Q: What does PBE give for CsPbIBr₂ (space group P4/mmm)?
A: The mean electron mass is 0.19 electron masses.

Q: What does PBEsol give for HfTiSiGe (space group Pm) (-1% (001) biaxial strain)?
A: The volume is 16 Å³ per atom.

Q: What does r2SCAN give for YSc2In2N5 (space group Imm2) (-1% biaxial strain in the (001) plane) (remark: doubtful)?
A: The hole mass (harmonic mean over directions) is 0.435 m_e.

Task: estimate the PBEsol result for Pt₄GeSi₃ (space group R3m).
Answer: density 12.91 g/cm³, mean distance to the nearest neighbour 2.497 Å, lattice constant a 6.963 Å, lattice constant c 8.610 Å and mean distance from the Pt site to its 13 nearest neighbours 2.941 Å

Q: What does r2SCAN+D3(BJ) give for 1T-HfSe₂ (2 GPa)?
A: The change in volume is -5.286 %.

Task: estimate the AM05 result for SiPbN₂F₂ (space group Cmmm) (5 GPa).
Answer: volume 12 Å³ per atom

Task: estimate the non-SCC DFTB (tight binding) result for β-tridymite SiO₂ (space group P6₃/mmc) (4 GPa).
Answer: volume 16 Å³ per atom
Measurements on SiO2 (P63/mmc) at ambient pressure find a volume of 15.23 Å³/atom (diffraction).

Q: What does GW (G0W0@PBE) give for cubic AgTaO₃ (-3% biaxial (001) strain at constant perpendicular cell length)?
A: The calculated band gap is 2.8 eV.

Q: What does r2SCAN give for a 2D slab of HfS₂ (remark: without LO-TO splitting)?
A: The top optical phonon is 328 cm⁻¹.

Task: estimate the LDA result for a 2D slab of Nb₂SeTe₃.
Answer: work function 5.3 eV

Q: What does r2SCAN give for PbSrSn₂O₆ (space group P6̄m2) (6 GPa)?
A: The volume is 14 Å³ per atom.

Task: estimate the PET-OMat-S (machine-learned potential) result for Pd4ZnPb (space group P-6m2).
Answer: energy of formation -0.3 eV per atom

Task: estimate the LDA result for AgGaSSe (space group Pm) (-0.75% biaxial strain in the (010) plane) (remark: doubtful).
Answer: density of states within about 0.2 eV of the Fermi level 0.355 states/eV per atom

Task: estimate the PBE result for Cu₃Ni₃P₄Cl₄ (space group Imm2).
Answer: density 4.329 g/cm³, mean distance to the nearest neighbour 2.262 Å, lattice constant a 6.449 Å, lattice constant b 6.950 Å, lattice constant c 10.82 Å and mean distance from the Cu site to its first shell of neighbours 2.426 Å

Q: What does PBEsol give for Ta2W3CN4 (space group Amm2) (-0.5% uniaxial strain along [001])?
A: The lattice constant a is 2.855 Å, the lattice constant b is 2.896 Å, the lattice constant c is 24.93 Å, the density is 15.81 g/cm³, the mean distance to the nearest neighbour is 2.188 Å and the shortest distance from C to its first shell of neighbours is 2.194 Å.

Q: What does PBEsol+D3(BJ) give for Ca₂LaSiP (space group P4mm)?
A: The density of states within about 0.2 eV of the Fermi level is 0.363 states/eV per atom.

Q: What does PBEsol give for PdCuAl₂ (space group P3̄m1)?
A: The density of states within about 0.2 eV of the Fermi level is 0.449 states/eV per atom and the mean Fermi velocity is 8.219 10⁵ m/s.

Q: What does PBE give for brizziite (NaSbO₃) (+2.4% (0001) biaxial strain)?
A: The energy relative to the unstrained cell is 12.29 meV/atom and the mean in-plane stress, positive in tension is 6.082 GPa.

Task: estimate the vdW-DF-C09 result for SnMoTe4 (space group P3m1).
Answer: calculated band gap 0.0 eV

Task: estimate the PBE0@PBE result for InGa₃Se₂S₂ (space group P3m1) (uniaxial strain ε = -3% along [11̄00]).
Answer: calculated band gap 2.5 eV

Task: estimate the PBEsol result for NbMo (space group Cmmm).
Answer: volume 16 Å³ per atom

Task: estimate the PBEsol result for TiSO₅ (space group Pnma) (3 GPa).
Answer: volume 13 Å³ per atom
In the lab, TiSO5 (Pnma) at ambient pressure shows a volume of 12.95 Å³/atom (298 K, diffraction).

Q: What does r2SCAN give for MgZnSe₂ (space group P3m1)?
A: The hole mass (harmonic mean over directions) is 0.410 m_e.

Q: What does HSE06 give for Te2V2O9 (space group Fdd2)?
A: The calculated smallest direct gap is 3.362 eV.
Experimentally, Te2V2O9 (Fdd2) has an optical gap of 2.0 eV (roughly, from the cutoff near 620 nm, at an unstated temperature, by optical transmission, on a single crystal).

Task: estimate the PBE result for TaSbS₅ (space group I4mm).
Answer: energy of formation 0.0 eV per atom

Q: What does r2SCAN give for Hf3CN2 (space group C2/m) (-2% biaxial strain in the (001) plane)?
A: The volume is 11 Å³ per atom.

Task: estimate the PBEsol result for HfTiO₄ (space group P2₁/m) (uniaxial strain ε = +3.6% along [010]).
Answer: lattice constant a 5.608 Å, lattice constant b 3.459 Å, lattice constant c 7.122 Å, density 7.480 g/cm³, mean distance to the nearest neighbour 1.957 Å and shortest distance from Hf to its first shell of neighbours 2.037 Å
Experimentally, unstrained HfTiO4 (Pbcn) has a density of 7.21 g/cm³.

Task: estimate the PET-OMAD-S (machine-learned potential) result for Ca₆As₂Cl₃Br₃ (space group P4mm) (remark: without LO-TO splitting).
Answer: top optical phonon 242 cm⁻¹

Q: What does rSCAN give for CoNi2Ge6 (space group Immm)?
A: The density of states within about 0.2 eV of the Fermi level is 0.319 states/eV per atom.

Task: estimate the GFN1-xTB (tight binding) result for hcp Pd (space group P63/mmc) (remark: without LO-TO splitting).
Answer: top optical phonon 182 cm⁻¹

Task: estimate the PET-MAD-S 1.6+D3(BJ) (machine-learned potential) result for In3GaSe3S (space group P3m1) (+1% biaxial strain in the (0001) plane).
Answer: volume 28 Å³ per atom

Q: What does HSE06@PBE give for nitratine (NaNO₃) (3 GPa)?
A: The calculated band gap is 5.2 eV.